DFT results

In3AlP2As2 in Pm by GLLB-SC => calculated energy band gap 1.2 eV
δ-CW(11$\bar{2}$0) surface, 10.2 Å thick film by DFT (PBE) => calculated energy band gap 0.0 eV [measured: bulk CW (P-6m2): band gap = 0 eV (a metal, no gap)]
ferroelectric LiNbO$_3$(11$\bar{2}$0) surface, 10.3 Å thick film by DFT (PBE) => calculated energy band gap 3.1 eV [measured: bulk LiNbO3 (R3c): band gap = 4.0 eV (approximate)]
alpha-Li$_2$O(1 1 1) surface, 5.3 Å thick film by DFT (PBE) => calculated energy band gap 3.0 eV [measured: bulk Li2O (Fm-3m): optical gap = 6.6 eV (optical absorption)]
BaPbHf2O6 in I-42m by HSE06@PBE => calculated energy band gap 4.6 eV
S$_4$SnZr in P2/m, ultrathin sheet, 3L by DFT-LDA (remark: doubtful: the gap is so narrow that the bands may be crossed or inverted) => calculated energy band gap 0.0 eV
ordered Al$_{0.75}$Ga$_{0.25}$Te$_{0.5}$Se$_{0.25}$S$_{0.25}$, ultrathin sheet by revPBE+D3 => calculated energy band gap 1.5 eV
LiO$_3$Sb(11$\bar{2}$0) surface in R$\bar{3}$, 10.4 Å thick film by r²SCAN+D3(BJ) => calculated energy band gap 2.8 eV
ordered CoGe$_{0.4}$Si$_{0.6}$(1 0 0) surface in C2/m, 6.0 Å thick film by DFT (PBEsol) => calculated energy band gap 0.0 eV
N$_2$TaV in Pmm2 by DFT (r2SCAN) => calculated energy band gap 0.0 eV
ordered MoSe$_{1.5}$Te$_{0.5}$ in Cm, ultrathin sheet, 2L by HSE06@PBE => calculated energy band gap 1.4 eV [measured: MoSe1.5Te0.5 (alloy, P63/mmc): optical gap = 1.42 eV (1 layer, photoluminescence peak)]
rocksalt CaSe(0 0 1) surface, 8.9 Å thick film by HSE06@PBE => calculated energy band gap 3.4 eV [measured: bulk CaSe (Fm-3m): band gap = 3.85 eV]
BiITe in P3m1 by HSEsol => calculated energy band gap 1.5 eV [measured: band gap = 0.36 eV (trigonal polar layered, optical spectroscopy)]
LiF in Fm-3m, (001) surface, 17.6 Å film by DFT (PBE) => calculated energy band gap 6.9 eV [measured: bulk LiF (NaCl structure, Fm-3m): band gap = 13.6 eV]
ordered Sn$_{0.25}$Ge$_{0.75}$ in R3m by r²SCAN+D3(BJ)-ATM => calculated energy band gap 0.0 eV
Fe$_6$Ge$_2$LiSi$_2$ in R3m by PW91 => calculated energy band gap 0.0 eV
rocksalt MgO(0 0 1) surface, 17.0 Å thick film by PBEsol+D3(BJ) => calculated energy band gap 3.7 eV [measured: bulk MgO (Fm-3m): band gap = 7.8 eV (direct)]
Ge$_3$N$_4$ in I$\bar{4}$3d by HSE06@PBE => calculated energy band gap 3.0 eV
W2S3Se in Cm, sheet, 3 layers by PBE+D3(BJ) => calculated energy band gap 0.7 eV
WMo3 in P4/mmm by revPBE => calculated energy band gap 0.0 eV
ordered W$_{0.5}$Mo$_{0.5}$Se$_2$ in Pmmn, ultrathin sheet, 4L by hybrid DFT (HSE06) => calculated energy band gap 1.4 eV [measured: W0.5Mo0.5Se2 (monolayer, P63/mmc): optical gap = 1.57 eV (monolayer, 300 K, photoluminescence)]
CMoW in P2$_1$/c by DFT-LDA => calculated energy band gap 0.0 eV
KCl, (110) film, about 9 Å thick, with Cs for the outermost K by DFT-LDA => calculated energy band gap 4.0 eV
AuCuAl4 in Cmme, (110) surface, 6.6 Å film by DFT (r2SCAN) => calculated energy band gap 0.0 eV
Mg$_3$O$_6$Te in R$\bar{3}$ by AM05 => calculated energy band gap 3.1 eV
ordered BiSbS$_{0.5}$Te$_{2.5}$ in Pm by PBE+D3 => calculated energy band gap 0.3 eV
scheelite-type GeO$_4$Zr(0 0 1) surface, 5.3 Å thick film by PBE0@PBE => calculated energy band gap 6.1 eV
TeZn, (10$\bar{1}$0)-oriented film, ≈11 Å thick, Te → O substitution at the outermost Te sites by HSE06@PBE => calculated energy band gap 1.3 eV
B1 AlN by HSE06@PBE => calculated energy band gap 6.0 eV [measured: AlN (wurtzite, P63mc): band gap = 6.2 eV (300 K, direct)]
MoSeTe in P$\bar{3}$m1, ultrathin sheet, 2L by HSE06@PBE => calculated energy band gap 1.0 eV
ordered RbAuI$_{1.5}$Cl$_{1.5}$ in P1 by PBEsol+D3(BJ) => calculated energy band gap 0.4 eV
Ge$_4$Ni$_2$PdPt in Pm by DFT (r2SCAN) => calculated energy band gap 0.0 eV